Computed values

1. Sc6PdAuIn4 (I4/mmm): PET-MAD-S 1.6 (machine-learned potential) (remark: without LO-TO splitting) maximum zone-center phonon frequency (no LO-TO splitting) 233 1/cm
2. Al2Ir (Pmmm): r²SCAN near-Fermi-level density of states (DOS, window half-width ≈ 0.2 eV) 0.298 states/eV per atom, direction-averaged Drude plasma frequency 5.160 eV
3. Ga2MnS2Se2 (P1): PBEsol bulk modulus K 40 GPa
4. AuMnO2 (C2/m): r²SCAN (remark: not the ground state; without LO-TO splitting) maximum zone-center phonon frequency (no LO-TO splitting) 638 1/cm
5. Zn3CdO2S2 (C2), +3% biaxial strain in the (001) plane, other dimensions held: HSE03 theoretical E_g (direct) 1.715 eV, strain-induced change in total energy 18.24 meV/atom, average in-plane normal stress (+ tensile, − compressive) 5.536 GPa
6. GaO4V (C2/m): PBEsol formation energy per atom -2.2 eV per atom
7. CrB-type BTa, -0.75% uniaxial strain along [001]: HSE06 lowest optical-branch frequency at the BZ center (negative for an imaginary mode) 166.6 1/cm
8. Hf2Pt2S2SeTe5 (Cm): PBEsol Debye temperature from elastic constants 194.1 K
9. Mn2N (P6_3/mmc), +2.4% biaxial strain in the (0001) plane: PBEsol+DMFT maximum dynamically screened moment of a d shell in the paramagnetic state 0.475 μ_B, largest instantaneous d-shell moment m_inst 2.085 μ_B, QP mass enhancement 1.614
10. AlTa8 (I4/mmm), +1% biaxial strain in the (001) plane: PBEsol lowest optical-branch frequency at the BZ center (negative for an imaginary mode) 56.63 1/cm
11. IrMn3 (Pm-3n): r2SCAN-L (remark: not the ground state) magnetic moment per atom 1.5 Bohr magnetons per atom
12. AuPd3 (I4/mmm): HSE12 near-Fermi-level density of states (DOS, window half-width ≈ 0.2 eV) 0.690 states/eV per atom, average Fermi velocity 5.006 10⁵ m/s
13. Al2MoNi (Fm-3m), +3% biaxial strain in the (001) plane, other dimensions held: PBEsol basal-plane resistivity scaling figure of merit (ρ_0λ) 7.325 10⁻¹⁶ Ω m², (ρλ)_c 7.279 10⁻¹⁶ Ω m², average in-plane normal stress (+ tensile, − compressive) 9.568 GPa
14. Ba2O4Y (I4/mmm), on the lattice of Ba2InO4: HSE06 near-Fermi-level density of states (DOS, window half-width ≈ 0.2 eV) 0.794 states/eV per atom
15. CaIr2Zr2 (I4/mmm): HSE06 elastic stiffness constant C33 198.7 GPa, elastic stiffness constant C44 30.62 GPa, Voigt-Reuss-Hill Poisson ratio ν_VRH 0.381, longitudinal sound speed in the polycrystalline material 4.340 km s⁻¹, polycrystalline shear wave velocity 1.905 km s⁻¹, Debye temperature from elastic constants 227.4 K
16. HgMg2MnTe4 (P3m1), on the lattice of Mg2CdHgTe4: r2SCAN+rVV10 magnetic moment per atom 0.6 Bohr magnetons per atom
17. Fe6Ge2Ni3Si (Imm2): PET-OMat-S (machine-learned potential) polycrystalline shear wave velocity 2.426 km s⁻¹, Debye temperature from elastic constants 359.2 K
18. O4PV (I4_1/amd): r²SCAN near-Fermi-level density of states (DOS, window half-width ≈ 0.4 eV) 0.242 states/eV per atom, spin polarization near E_F 100 %, largest local spin magnetic moment μ_spin 1.794 μ_B; vs measured: O4PV (Cmcm): ordered moment = 0.8 μB (for V, at 2 K, by neutron diffraction, on a powder)
19. CsSScSe (R3m): MS-B86bl formation energy per atom -1.6 eV per atom
20. BaSr3Li4Sb4 (C2/m): r²SCAN (remark: without LO-TO splitting) maximum zone-center phonon frequency (no LO-TO splitting) 376 1/cm
21. H6PtZn (R-3): LDA theoretical energy gap 0.0 eV
22. AuBa2 (P-3m1): PBEsol (remark: without LO-TO splitting) maximum zone-center phonon frequency (no LO-TO splitting) 90 1/cm
23. Hf2Ge (I4/mcm), -3% biaxial strain in the (001) plane, other dimensions held: HSE06 lowest optical-branch frequency at the BZ center (negative for an imaginary mode) 96.51 1/cm
24. SSe3Sn4 (R-3m), -3.6% uniaxial strain along [1-100], other dimensions held: PBEsol strain-induced change in total energy 10.63 meV/atom, uniaxial stress σ (positive in tension) -3.841 GPa